Calculated properties

We ran PET-OMat-S (machine-learned potential) on NiRuZr4 (space group P4/mmm) and found that its wavenumber of the lowest-lying optical phonon at the Brillouin zone centre (negative if imaginary) is 60.87 cm-1.
When ordered Cs2Mg0.5Cd0.5Sn (space group Cm) is calculated with GGA-PBEsol (remark: doubtful: the gap is so narrow that the bands may be inverted), the hole effective mass mh* harmonically averaged over directions is 0.603 mₑ.
We ran r2SCAN+D3(BJ) on beta-InSe (+2% strain along [0001], no Poisson relaxation) and found that its wavenumber of the lowest-lying optical phonon at the Brillouin zone centre (negative if imaginary) is 13.97 cm-1.
We ran r²SCAN on CoZnK2H6 (space group P-3m1) and found that its net spin moment is 0.10 μB per atom.
We ran SCAN on Sn2Pd9Hf (space group P4/mmm) and found that its DOS within ~0.4 eV of EF is 0.266 states/eV per atom.
When Co2GdGe2 (space group I4/mmm) (at the lattice parameters of NpCo2Ge2) is calculated with HSE (remark: doubtful: the cell isn't fully relaxed), the net spin moment is 1.40 μB per atom.
When MnSeTe (space group P3m1) is calculated with rVV10, the calculated bandgap is 0.00 eV.
We ran GGA-PBEsol on Al3Mg4AgBa2 (space group P-4m2) (remark: without LO-TO splitting) and found that its ω_max(Γ) is 289 cm-1.
We ran r²SCAN on Ca2Cs2H2Cl3F (space group Cmcm) (remark: doubtful) and found that its hole effective mass mh* harmonically averaged over directions is 1.679 mₑ.
We ran PBEsol+D3(BJ)-ATM on Bi2LaO4Cl (space group P4/mmm) (ε_biax = +1% in the (001) plane, all other strains zero) and found that its calculated bandgap is 1.07 eV. As measured, unstrained Bi2LaO4Cl (P21/c) has a band gap of 2.79 eV (powder, optical absorption edge).
When CuSiO3 (space group R3c) is calculated with MACE-MPA-0 (machine-learned potential), the volume per atom is 8.8 Å³ per atom. In the lab, CuSiO3 (R-3) shows a volume of 15.50 Å³/atom (diffraction).
We ran GGA-PBEsol on ordered ZnSe0.125Te0.875 (space group Pmm2) (+3.6% shear deformation between [100] and [001]) and found that its calculated bandgap is 0.93 eV.
When PdGeS (space group Pca21) (+1.5% biaxial strain in the (010) plane) is calculated with LDA (remark: doubtful: the gap is so narrow that the bands may be crossed or inverted), the calculated bandgap is 0.04 eV.
We ran PET-OMat-S (machine-learned potential) on Al5Ni4Ta (space group P4/mmm) and found that its volume per atom is 12.9 Å³ per atom.
We ran PET-OMat-S (machine-learned potential) on Co3Ni2Cu (space group P4mm) and found that its bulk modulus B0 is 180 GPa.
When PtMnFe2 (space group Fm-3m) is calculated with PBEsol+SOC, the DOS within ~0.2 eV of EF is 0.911 states/eV per atom, the maximum spin magnetic moment on a single atom is 3.048 μ_B and the maximum absolute local orbital moment is 0.117 μ_B.
When NiTi (space group P31m) (at 8 GPa) is calculated with LDA, the calculated bandgap is 0.00 eV. In experiments on NiTi (phase not stated) at ambient pressure, the band gap is 0 eV (metallic, no gap).
We ran HSE06+BSE on SnSc2CdO6 (space group R3) (under uniaxial strain of -0.5% in the [0001] direction) and found that its power reflection coefficient at 589 nm is 14.21 % and its index of refraction n for 589 nm light is 2.210.
When Y2MnCo3 (space group R-3m) is calculated with PET-OMat-S (machine-learned potential), the wavenumber of the lowest-lying optical phonon at the Brillouin zone centre (negative if imaginary) is 97.41 cm-1.
When C4H8N10O8 (space group P-1) is calculated with rVV10 (remark: doubtful), the average electron effective mass is 4.46 mₑ.
We ran rev-vdW-DF2 on La2GeCl2 (space group R-3m) (biaxial ε∥ = +2.4%, (0001) plane) and found that its volume per atom is 31.0 Å³ per atom.
When Sn3Pd2Ni6Sb (space group Pmm2) (under uniaxial strain of +0.5% in the [001] direction) is calculated with GGA-PBEsol, the DOS within ~0.4 eV of EF is 0.652 states/eV per atom, the energy relative to the unstrained structure is 0.178 meV atom⁻¹ and the uniaxial normal stress (compression negative) is 0.733 GPa.
When ordered Cs0.5Rb0.5BaP (space group P-4m2) is calculated with RPA@r2SCAN, the E_f is -0.72 eV per atom.
We ran GGA-PBEsol on ZrHfS3 (space group C2/m) (under uniaxial strain of +0.8% in the [100] direction) and found that its DOS within ~0.2 eV of EF is 0.432 states/eV per atom, its energy relative to the unstrained structure is 0.499 meV atom⁻¹ and its uniaxial normal stress (compression negative) is 0.988 GPa.
When IrPd2CoGe8 (space group C2) (9 GPa) is calculated with GGA-PBEsol, the DOS within ~0.4 eV of EF is 0.283 states/eV per atom.
We ran PET-OMat-S (machine-learned potential) on AuPdV2 (space group P4/mmm) and found that its elastic stiffness coefficient c44 is 108.9 GPa, its Poisson's ratio (Voigt–Reuss–Hill average) is 0.291, its polycrystalline longitudinal sound velocity is 4.990 km/s, its shear sound speed (polycrystalline) is 2.707 km/s and its Debye temperature from elastic constants is 366.4 K.
When CdBiAsO5 (space group P-1) (-1.5% biaxial strain in the (001) plane) is calculated with GGA-PBEsol, the calculated direct band gap is 3.132 eV.
When Zr4CoSe8 (space group C2/m) is calculated with GGA-PBEsol, the E_f is -1.22 eV per atom.
We ran r²SCAN on Cs2MnF6 (space group P-3m1) (+2% biaxial strain in the (0001) plane) and found that its net spin moment is 0.33 μB per atom.
We ran GGA-PBEsol on PbSr3O4 (space group Pm-3m) and found that its average electron effective mass is 0.31 mₑ.
We ran HSE on AuFe2Y3 (space group P4/mmm) and found that its calculated bandgap is 0.00 eV.
When SnAlBa2As (space group P21/m) is calculated with MACE-MPA-0 (machine-learned potential) (remark: without LO-TO splitting), the ω_max(Γ) is 339 cm-1.